Calculated properties

Q: What does MACE-MPA-0 (machine-learned potential) give for NiPdGe in P4/nmm, #129 (+3% equibiaxial strain in (001))?
A: The V/N is 14.4 A^3/atom.

Q: What does DFT (PBEsol) give for Mo₂SiGe₃ in Pm, #6 (+3% biaxial (001) strain at constant perpendicular cell length)?
A: The computed electronic band gap is 0.00 eV.

Q: What does DFT (PBE) give for CoLi₂Cl₄ in Cmmm, #65 (uniaxially strained by +1.6% along [100], zero transverse strain)?
A: The net magnetic moment μ is 0.43 μB per atom.
When unstrained CoLi2Cl4 (Cmmm) is measured, the saturation moment per atom is 0.34 μB (powder, in a saturating field, 2.5 K, SQUID magnetisation at 70 kOe).

Task: estimate the DFT (r2SCAN) result for NbZrN₂ in Pmm2, #25 (at the lattice parameters of TaNbN₂).
Answer: density of states within about 0.2 eV of the Fermi energy 0.456 states/eV per atom and mean Fermi speed 3.772 10⁵ m/s

Task: estimate the PET-OMat-S (machine-learned potential) result for Ge₃Si₃N₈ in P6̄, #174 (uniaxial [0001] strain of +0.5%).
Answer: strain energy 0.367 meV atom⁻¹ and axial stress under uniaxial loading (tensile positive) 2.025 GPa

Task: estimate the DFT (PBEsol) result for BaSrTi2O6 in Amm2 (remark: doubtful).
Answer: harmonic mean of the directional hole effective masses 1.240 mₑ

Task: estimate the DFT (LDA) result for VTiSi₂ in Pmmm, #47.
Answer: density of states within about 0.2 eV of the Fermi energy 0.682 states/eV per atom and mean Fermi speed 3.888 10⁵ m/s

Q: What does DFT (r2SCAN) give for BiFeSr₂O₆ in P4/mmm, #123?
A: The density of states within about 0.2 eV of the Fermi energy is 0.102 states/eV per atom, the spin polarisation in the vicinity of the Fermi level is 50.59 % and the maximum local spin moment is 3.903 μ_B.